crystal	space group	case	expt.	functional	remark	result
tetragonal NbAl₂Mn₃	P4/mmm	using the HfAl₂Mn₃ cell parameters	-	r2SCAN	-	net moment 1.45 μB per atom
hexagonal Y₃PdNiCuAl₃	P6̄	-	-	PBEsol	-	elastic constant C33 119.1 GPa; elastic constant C44 55.50 GPa; Poisson's ratio (Hill average) 0.345; longitudinal speed of sound in a polycrystal 4.974 km/s; transverse speed of sound in a polycrystal 2.422 km/s; elastic Debye temperature 306.1 K
tetragonal silver indium telluride	P4̄m2	-	AgInTe2 (I-42d): volume = 33.02 Å³/atom (diffraction)	r2SCAN	-	volume 34.0 Å³ per atom
tetragonal SrCo₂As₂	I4/mmm	-	-	SCAN	doubtful: it includes the strain energy of another functional's geometry	energy of formation -0.62 eV per atom